Calculated properties

defect chalcopyrite In2CdTe4
functional: optB86b-vdW
average volume per atom: 35.4 A^3/atom
experimental value: volume = 34.10 Å³/atom (diffraction)

PbVO5SeF (space group Pbca)
functional: HSEsol
computed energy gap: 4.11 eV
experimental value: PbVO5SeF (orthorhombic): band gap = 2.69 eV